crystal  symmetry  case  method  remark  result  expt.
RbNaZnF6  P312  -  r²SCAN  doubtful: a missing or small moment may come from starting with too little spin, or none; without LO-TO splitting  top zone-centre optical mode 493 cm⁻¹  -
Sn4AsI2Br3  C2/m  -  r²SCAN  -  harmonic average of the effective mass of holes over crystal directions 0.150 mₑ; maximum phonon frequency at Γ (simulation cell) 159.0 cm⁻¹; mixing energy relative to Sn4AsI5 and Sn4AsBr5 in the C2/m structure 1.873 meV atom⁻¹  -
TiNbCu2  P4/mmm  on the lattice of TiNbZn2  GGA-PBEsol  -  in-plane ρλ product 5.334 10⁻¹⁶ Ω m²  -
BaAg2NbS4  I222  -  GGA-PBEsol  -  ΔH_f -0.87 eV per atom  -
CdAl4Sb4Se  R3m  -  optB88-vdW  doubtful: it includes the strain energy of another functional's geometry  ΔH_f -0.32 eV per atom  -
SiGe  P-6m2  -  r²SCAN  -  length of lattice vector a 3.910 Å; c 12.93 Å; mass per unit volume 3.909 g/cm³; average nearest-neighbour interatomic distance 2.399 Å  -
ThOHI  R-3m  -  TASK  -  calculated band gap E_g 3.60 eV  -
BaGaPO  P3m1  -  r²SCAN  -  frequency of the lowest Γ-point optical mode (negative values denote imaginary frequencies) 87.67 cm⁻¹; isotropic average of the lattice thermal conductivity tensor at 300 K 5.458 W m⁻¹ K⁻¹; basal-plane (⊥ c) lattice thermal conductivity at T = 300 K 5.975 W m⁻¹ K⁻¹; phonon thermal conductivity along the c-axis at 300 K 4.425 W m⁻¹ K⁻¹; average lattice thermal conductivity of the isotopically pure crystal at 300 K 5.492 W m⁻¹ K⁻¹  -
ZnWO4  P2/c  -1.2% uniaxial strain along [001]  evGW0@r2SCAN  -  calculated minimum direct band gap 4.976 eV  -
LiKPdH2  I4mm  -  PET-OMAD-S (machine-learned potential)  -  ΔH_f -0.27 eV per atom  -
Ba3Ti2S7  I4/mmm  same cell size and shape as Ba3Hf2S7  HSE12  -  calculated minimum direct band gap 1.224 eV  -
CaAgO2  C2/m  -  GGA-PBEsol  -  ΔH_f -1.62 eV per atom  -
CaZnGa2  R-3m  -  r²SCAN  -  volume per atom 20.9 Å3/atom  -
Ti2Pt  I4/mmm  -  HSE  -  calculated band gap E_g 0.00 eV  -
CaF2  Fm-3m  -  r²SCAN  -  length of lattice vector a 5.451 Å; mass per unit volume 3.201 g/cm³; average nearest-neighbour interatomic distance 2.361 Å; shortest F–neighbor distance in the first coordination shell 2.361 Å; first-shell F bond distance (max.) 2.361 Å  a = 5.46 Å (cubic), density = 3.18 g/cm³ (cubic, 293 K)
YBi2O4Br  P4/mmm  -  LDA  -  calculated band gap E_g 1.13 eV  -
Ba2LaTaO6  R-3  -3% biaxial strain parallel to (0001)  r²SCAN  -  calculated band gap E_g 4.13 eV  -
HfW2TiO8  Imm2  same cell size and shape as HfZr2TiO8  HSE  -  magnetization M 0.00 μ_B/atom  -
Li4OI2  I4/mmm  -  AFQMC  -  cohesive energy per atom 3.383 eV per atom  -
LuNbGe4  Amm2  -  GGA-PBEsol  doubtful: it relaxed to a cell whose proportions differ from the given one's by over 8%  ΔH_f -0.48 eV per atom  -
SbGa3Se4S2  Cm  -  optB86b-vdW  doubtful: it includes the strain energy of another functional's geometry  ΔH_f -0.47 eV per atom  -
Cd3HgTe4  P-43m  -  r²SCAN  without LO-TO splitting  top zone-centre optical mode 143 cm⁻¹  -
Ga2SbAs  I-42d  -  r²SCAN  -  volume per atom 25.6 Å3/atom  -
BaCaIn2Al2Te8  P422  -3% biaxial strain parallel to (001)  OFR2  -  volume per atom 32.7 Å3/atom  -
Al3Si  Pm-3m  on the lattice of Al3Ge  r2SCAN+D3(BJ)  doubtful  mean density of states in a window of roughly ±0.2 eV centred on E_F 0.429 states/eV per atom; ⟨v_F⟩ 10.38 10⁵ m/s  -
Al4P2AsSb  Amm2  -1.5% biaxial strain in the (001) plane  HSE  -  calculated minimum direct band gap 1.219 eV  -
Ga3AlN2P2  P3m1  -  GGA-PBEsol  -  ΔH_f -0.31 eV per atom  -
wurtzite-stannite Cu2CdGeS4  Pmn21  -  PET-OMat-S (machine-learned potential)  -  volume per atom 20.3 Å3/atom  volume = 19.85 Å³/atom (diffraction)
La2PtAl3  R-3m  -  GGA-PBEsol  -  ΔH_f -0.73 eV per atom  -
Y2GeO5  Cmc21  -  SCAN0  -  calculated minimum direct band gap 4.923 eV  -
CdMg3S4  R-3m  -  GGA-PBEsol  -  frequency of the lowest Γ-point optical mode (negative values denote imaginary frequencies) 82.57 cm⁻¹; average high-frequency dielectric constant 6.271; direction-averaged n(0) 2.504; n_e − n_o -0.007  -
Cr6Al2GaC3  C2/m  -  HSE  -  calculated band gap E_g 0.00 eV  -